First-principles data

With HSE, we obtain for Ca2Rh2SiGeN2 (P4mm) (1 + 1 superlattice) a formation energy of -0.97 eV per atom.
With GGA-PBEsol, we obtain for Ni2TeS6 (P-31m) a formation energy of -0.15 eV per atom.
With r²SCAN+rVV10, we obtain for huebnerite MnWO4 (remark: not the ground state) a magnetic moment of 0.83 μB per atom.
With HSE, we obtain for Sc2ZrO (P63/mmc) (remark: doubtful: it includes the strain energy of another functional's geometry) a formation energy of -1.52 eV per atom.
With MACE-MPA-0+D3(BJ) (machine-learned potential), we obtain for ordered Hg0.75Zn0.25Se0.5Te0.5 (P3m1) a shear modulus (Hill average) of 12.39 GPa, a Young's modulus (Hill average) of 33.95 GPa, an elastic constant C11 of 60.17 GPa, an elastic constant C12 of 38.21 GPa, an elastic constant C13 of 30.50 GPa and an elastic constant C33 of 74.90 GPa.
Calculations on PdSn (Pnma) with MACE-MPA-0 (machine-learned potential) yield a volume of 19.9 Å³ per atom. Measurements on it find a volume of 18.74 Å³/atom (diffraction).
Calculations on Pt3Rh3Mg4In2 (Pmma) (superlattice period 2 + 2) with GGA-PBEsol yield a formation energy of -0.58 eV per atom.
With PET-OMat-S (machine-learned potential), we obtain for WRh2Ni (I4/mmm) a bulk modulus of 270 GPa.
With LDA, we obtain for Al2SnBi2 (I4/mmm) a density of states within about 0.4 eV of the Fermi level of 0.545 states/eV per atom.
With r²SCAN, we obtain for TaTi (P4/mmm) (superlattice period 3 + 3) a volume of 17.6 Å³ per atom.
With GGA-PBEsol, we obtain for Ti6AlSn (P-6m2) (superlattice period 1 + 1) a formation energy of -0.31 eV per atom.
With r²SCAN, we obtain for Nb2SiC (P63/mmc) a lattice constant a of 3.227 Å, a lattice constant c of 12.33 Å, a density of 6.745 g/cm³, a mean distance to the nearest neighbour of 2.324 Å and a mean distance from C to its 6 nearest neighbours of 2.215 Å.
Calculations on ordered Ba0.5Sr0.5CdBiH (P4mm) (superlattice period 1 + 1) with mTASK yield a hole mass (harmonic mean over directions) of 0.388 m_e and a median energy of the optical transitions of 4.041 eV.
With MS-PBEl, we obtain for Sc2NiRuGa2 (Pmma) (superlattice period 1 + 1) (remark: doubtful: it includes the strain energy of another functional's geometry) a formation energy of -0.63 eV per atom.
With r²SCAN, we obtain for ordered Al0.5Ga0.5N (P3m1) (superlattice period 1 + 1) a volume of 10.9 Å³ per atom.
With HSE, we obtain for Sc4AuCuAgCd (R3m) (superlattice period 1 + 1) a calculated band gap of 0.00 eV.
Calculations on SrSnN2 (I-42d) with GLLB-SC yield a hole mass (harmonic mean over directions) of 1.012 m_e.
Calculations on Eu2Ir3Pt (R-3m) with SOGGA yield a volume of 17.9 Å³ per atom.
With HSE, we obtain for ScNbN2 (R3m) an electron effective mass of 0.63 electron masses.
Calculations on Cr2TiTe4 (C2/m) with GGA-PBEsol yield a formation energy of -0.32 eV per atom.
Calculations on ordered Si0.5Ge0.5SSe (C2/m) (superlattice period 1 + 1) with rev-vdW-DF2 yield a hole mass (harmonic mean over directions) of 1.356 m_e.
With LDA, we obtain for Ta3Au (P4/mmm) a volume of 17.1 Å³ per atom. Experiment gives Ta3Au (Pm-3n) a volume of 17.78 Å³/atom (diffraction).
Calculations on Rh3Pt (I4/mmm) with RPA@r²SCAN yield a formation energy of -0.03 eV per atom.
Calculations on BaSrCaMgCd2Sb2As2 (Cm) (superlattice period 1 + 1) with revTPSS (remark: doubtful: it includes the strain energy of another functional's geometry) yield a formation energy of -0.82 eV per atom.